First-principles data

1. chalcopyrite GaCuSe2 (I-42d, #122), +0.8% equibiaxial strain in (001): DFT-LDA (remark: without LO-TO splitting) highest phonon wavenumber at q = 0 (without LO–TO splitting) 249 cm^-1; vs experiment: unstrained GaCuSe2 (I-42d): highest zone-centre phonon = 257 cm⁻¹ (polarised infrared reflectivity)